{"compound": "orthorhombic tetrapotassium hexaniobate", "space_group": "Pna2_1", "method": "DFT-PBEsol", "volume [Å^3/atom]": 15, "experiment": "volume = 15.55 Å³/atom (diffraction)"}
{"compound": "delafossite silver gallium oxide", "space_group": "R-3m", "method": "BLYP", "volume [Å^3/atom]": 13, "experiment": "AgGaO2 (Pna21): volume = 13.59 Å³/atom (293 K, diffraction)"}
{"compound": "orthorhombic VAu2", "space_group": "Cmcm", "method": "vdW-DF2", "volume [Å^3/atom]": 19, "experiment": "volume = 15.93 Å³/atom (diffraction)"}
{"compound": "rhombohedral rhodium sesquioxide", "space_group": "R-3c", "method": "DFT-PBEsol", "volume [Å^3/atom]": 10}
{"compound": "CsCl-type YAu", "method": "vdW-DF-cx", "volume [Å^3/atom]": 22, "experiment": "volume = 22.54 Å³/atom (diffraction)"}
{"compound": "β-potassium hexafluoroaluminate", "method": "DFT-PBEsol", "volume [Å^3/atom]": 15}
{"compound": "cubic GdRh2", "space_group": "Fd-3m", "method": "BEEF-vdW", "volume [Å^3/atom]": 18}
{"compound": "EuVO4", "space_group": "I41/amd", "method": "DFT (LDA)", "volume [Å^3/atom]": 13}
{"compound": "2H-tungsten diselenide", "method": "HSE06+D3", "volume [Å^3/atom]": 19, "experiment": "volume = 20.15 Å³/atom (diffraction)"}
{"compound": "pyrochlore KOs2O6", "method": "DFT-PBEsol", "volume [Å^3/atom]": 14, "experiment": "volume = 14.25 Å³/atom (diffraction)"}
{"compound": "orthorhombic lanthanum sesquisulfide", "space_group": "Pnma", "method": "r2SCAN+rVV10", "volume [Å^3/atom]": 25, "experiment": "volume = 25.78 Å³/atom (diffraction)"}
{"compound": "monoclinic copper(II) oxide", "method": "rev-vdW-DF2", "volume [Å^3/atom]": 11, "experiment": "volume = 10.13 Å³/atom (diffraction)"}